{"formula": "SrZn", "sg": "Cmcm, no. 63", "xc": "GGA-PBEsol", "D(E) averaged from about 0.2 eV below to about 0.2 eV above EF [states/eV per atom]": 0.928, "mean carrier speed at the Fermi energy [10⁵ m/s]": 3.506, "Drude plasma energy ħω_p averaged over directions [eV]": 4.156, "orientation-averaged ρλ product [10⁻¹⁶ Ω m²]": 13.75}
{"formula": "nickel monosilicide", "sg": "Pmmn, no. 59", "case": "strained +4.5% in shear between [010] and [100]", "xc": "HSE", "D(E) averaged from about 0.2 eV below to about 0.2 eV above EF [states/eV per atom]": 0.206, "mean carrier speed at the Fermi energy [10⁵ m/s]": 7.296, "ΔE vs. the undeformed cell [meV atom⁻¹]": 9.390, "τ_shear [GPa]": 6.031}
{"formula": "ZnSc₂In", "sg": "Pmmm, no. 47", "xc": "HSE", "D(E) averaged from about 0.2 eV below to about 0.2 eV above EF [states/eV per atom]": 0.464, "mean carrier speed at the Fermi energy [10⁵ m/s]": 4.375, "Voigt–Reuss–Hill shear modulus [GPa]": 44.58, "aggregate Young's modulus Y (VRH) [GPa]": 111.8, "Poisson's ratio from the Hill-averaged bulk and shear moduli": 0.254, "longitudinal wave velocity of the polycrystalline aggregate [km s⁻¹]": 4.974}
{"formula": "Sn₅Ge₂Pb₃", "sg": "Imm2, no. 44", "xc": "HSE", "D(E) averaged from about 0.2 eV below to about 0.2 eV above EF [states/eV per atom]": 0.148}
{"formula": "cubic perovskite BaMoO₃", "case": "ε_biax = +3.6% in the (001) plane", "xc": "GGA-PBEsol", "D(E) averaged from about 0.2 eV below to about 0.2 eV above EF [states/eV per atom]": 0.411, "ΔE vs. the undeformed cell [meV atom⁻¹]": 34.24, "average in-plane stress (tensile positive) [GPa]": 11.69}
{"formula": "Sc2ZrZn6", "sg": "P6/mmm", "xc": "rVV10", "D(E) averaged from about 0.2 eV below to about 0.2 eV above EF [states/eV per atom]": 0.779}
{"formula": "CuPtAl₂", "sg": "Pmmm, no. 47", "xc": "r2SCAN+SOC", "D(E) averaged from about 0.2 eV below to about 0.2 eV above EF [states/eV per atom]": 0.253, "mean carrier speed at the Fermi energy [10⁵ m/s]": 8.452}
{"formula": "rhombohedral lanthanum ferrite", "case": "uniaxial strain ∥ [0001]: -3%, transverse dimensions constant", "xc": "GGA-PBEsol", "D(E) averaged from about 0.2 eV below to about 0.2 eV above EF [states/eV per atom]": 0.562, "degree of spin polarisation around EF [%]": -60.38, "largest atomic spin magnetic moment [μ_B]": 2.317, "measured": "unstrained LaFeO3 (orthorhombic perovskite, Pnma): ordered moment = 4.6 μB (for Fe)"}
{"formula": "TaW₂Mo", "sg": "Pm, no. 6", "xc": "r²SCAN", "D(E) averaged from about 0.2 eV below to about 0.2 eV above EF [states/eV per atom]": 0.354, "mean carrier speed at the Fermi energy [10⁵ m/s]": 7.748, "Drude plasma energy ħω_p averaged over directions [eV]": 6.541, "orientation-averaged ρλ product [10⁻¹⁶ Ω m²]": 10.60}
{"formula": "Y₂In₂S", "sg": "R3̄m, no. 166", "xc": "r²SCAN", "D(E) averaged from about 0.2 eV below to about 0.2 eV above EF [states/eV per atom]": 0.582}
{"formula": "Ag5Pd", "sg": "P-62m", "case": "on the lattice of Ag5In", "xc": "HSEsol", "D(E) averaged from about 0.2 eV below to about 0.2 eV above EF [states/eV per atom]": 0.270}
{"formula": "Ta₅V₂", "sg": "R3̄m, no. 166", "xc": "WC", "D(E) averaged from about 0.2 eV below to about 0.2 eV above EF [states/eV per atom]": 1.494}
{"formula": "TaZrWMo", "sg": "F4̄3m, no. 216", "xc": "LDA", "D(E) averaged from about 0.2 eV below to about 0.2 eV above EF [states/eV per atom]": 1.081, "mean carrier speed at the Fermi energy [10⁵ m/s]": 5.685}
{"formula": "TaNbCo₃Cu", "sg": "R3m, no. 160", "case": "ε_biax = -1.5% in the (0001) plane", "xc": "r2SCAN+SOC", "D(E) averaged from about 0.2 eV below to about 0.2 eV above EF [states/eV per atom]": 1.083, "ΔE vs. the undeformed cell [meV atom⁻¹]": 8.264, "average in-plane stress (tensile positive) [GPa]": -7.293}
{"formula": "Hf₂Pd", "sg": "I4/mmm, no. 139", "xc": "r2SCAN-L", "D(E) averaged from about 0.2 eV below to about 0.2 eV above EF [states/eV per atom]": 0.659, "mean carrier speed at the Fermi energy [10⁵ m/s]": 4.449}
{"formula": "Mo₂RuCu", "sg": "Fm3̄m, no. 225", "xc": "GGA-PBEsol", "D(E) averaged from about 0.2 eV below to about 0.2 eV above EF [states/eV per atom]": 1.332, "mean carrier speed at the Fermi energy [10⁵ m/s]": 3.121, "Drude plasma energy ħω_p averaged over directions [eV]": 5.735, "orientation-averaged ρλ product [10⁻¹⁶ Ω m²]": 6.022}